{"compound": "Fe5Co3", "space_group": "I4/mmm", "method": "HSE06", "net magnetic moment μ [μB per atom]": 2.55}
{"compound": "V2Pt2Se7Te", "space_group": "P3m1", "system": "spin-polarized, FM", "method": "r2SCAN+D3(BJ)", "net magnetic moment μ [μB per atom]": 0.20}
{"compound": "TiMn2Te6", "space_group": "C2/m", "method": "r2SCAN+rVV10", "net magnetic moment μ [μB per atom]": 0.67}
{"compound": "C14H24N2NiO15P4", "space_group": "C2/c", "system": "4 GPa", "method": "LDA+U", "net magnetic moment μ [μB per atom]": 0.03}
{"compound": "FeTi2Si2", "space_group": "P4/mbm", "system": "biaxially strained by +1% in the (100) plane", "method": "GGA-PBEsol", "net magnetic moment μ [μB per atom]": 0.15}
{"compound": "HfFePd6", "space_group": "P4/mmm", "system": "biaxially strained by -2.4% in the (001) plane", "method": "rMS-RPBEl", "net magnetic moment μ [μB per atom]": 0.54}
{"compound": "NpPd2Si2", "space_group": "I4/mmm", "system": "+1.2% biaxial strain in the (110) plane", "method": "PBEsol+SOC", "remark": "not the ground state", "net magnetic moment μ [μB per atom]": 0.66}
{"compound": "Sc3VO6", "space_group": "R3", "method": "WC", "net magnetic moment μ [μB per atom]": 0.20}
{"compound": "MnFe8Ni3", "space_group": "Pmmm", "system": "10 GPa", "method": "PBEsol+SOC", "net magnetic moment μ [μB per atom]": 2.10}
{"compound": "Cs2LiFeC6N6", "space_group": "Fm-3m", "method": "HSE12", "net magnetic moment μ [μB per atom]": 0.06}
{"compound": "Co3AgCu3", "space_group": "Imm2", "method": "LDA", "net magnetic moment μ [μB per atom]": 0.63}
{"compound": "MnCu3Te2Se2", "space_group": "Cmm2", "method": "LDA", "net magnetic moment μ [μB per atom]": 0.26}
{"compound": "Ti3Ir", "space_group": "Fm-3m", "method": "LDA", "remark": "not the ground state", "net magnetic moment μ [μB per atom]": 0.00}
{"compound": "triple perovskite barium cobalt niobate", "system": "+2.25% shear deformation between [0001] and [11-20]", "observed": "unstrained Ba3CoNb2O9 (P-3m1): saturation moment per atom 0.14 μB (powder, in a saturating field, 0.64 K, high-field VSM)", "method": "GGA-PBEsol", "net magnetic moment μ [μB per atom]": 0.20}
{"compound": "cubic Mn3Ga", "space_group": "Fm-3m", "system": "+1% biaxial strain in the (111) plane", "observed": "Mn3Ga (cubic D0_3, Fm-3m): saturation moment per atom 0.133 μB (film, 300 K, on V-buffered MgO, possible atomic disorder)", "method": "LDA", "net magnetic moment μ [μB per atom]": 0.03}
{"compound": "plutonium dodecaboride", "space_group": "Fm-3m", "system": "[001] axis strained uniaxially by +2%", "method": "LDA", "net magnetic moment μ [μB per atom]": 0.32}